Simulation summary

Zn2SeS (P-4m2) by SevenNet-l3i5+D3(BJ) (machine-learned potential) -> volume 21 Å³/atom
(101̄0) 2H-aluminium nitride surface, film 8.1 angstroms in thickness by GGA-PBE -> E_vac − E_CBM 3.1 eV [experimental value: AlN (P63mc): electron affinity = 1.9 eV]
Al₃Cu (Pm3̄m) by GGA-PBE -> lattice parameter a 3.925 Å, density ρ 3.969 g cm⁻³, ⟨dNN⟩ 2.775 Å, closest atom–atom distance 2.775 Å
Li2Cu2SeTe (P4mm), Br substituting for Te, 1 in 4 by GGA-PBEsol -> calculated HOMO-LUMO gap 0.000 eV
(0001) hexagonal tungsten silicide surface, film 11.1 angstroms in thickness by GGA-PBE -> E_vac − EF 4.4 eV [experimental value: WSi2 (I4/mmm): work function = 4.7 eV (300 K)]
ordered AlP₀.₅As₀.₅ (P3m1), point defect Zn_{Al} (next to 3 As and 1 P), 1 in every 18 substituted by GGA-PBE -> substitution energy E_sub 1.3 eV
Pb3Sn2S5 (C2/m), P substituting for S (site 2 of 3), 1 in 15 by GGA-PBE -> calculated HOMO-LUMO gap 0.000 eV
(112̄0) MoHfN₂ surface (P6̄m2), film 5.4 angstroms in thickness by PW91 -> calculated band gap 0.0 eV
MnSr₂O₄ (I4/mmm), point defect V_{Mn}×, 28-atom cell, chemical potentials of the pure elements by GGA-PBE -> E_form 8.3 eV
Al₄ZnMgO₈ (F4̄3m) by MACE-MPA-0 (machine-learned potential) -> GH 98.85 GPa, Young's modulus (Voigt–Reuss–Hill average) 253.1 GPa, frequency of the highest optical mode at Γ in the computed cell 726.6 cm^-1, formation energy referenced to the Fd3̄m phases of ZnAl₂O₄ and MgAl₂O₄ -3.491 meV/atom, Poisson's ratio (Voigt–Reuss–Hill average) 0.280, longitudinal wave speed cL in a polycrystal 9.033 km s⁻¹
Ga₂In₃AlP₂Sb₄ (C2) by r2SCAN+rVV10 (remark: doubtful: it includes the strain energy of another functional's geometry) -> formation energy referenced to the I4̄m2 phases of In₂GaPSb₂ and Al₂GaPSb₂ -0.536 meV/atom
beta-GaAlO₃ by PBE+D3(BJ) -> calculated widest DOS gap near the Fermi level EF 3.107 eV, calculated HOMO-LUMO gap 3.107 eV [experimental value: GaAlO3 (alloy, R-3c): band gap = 6.45 eV (film, XPS energy-loss onset)]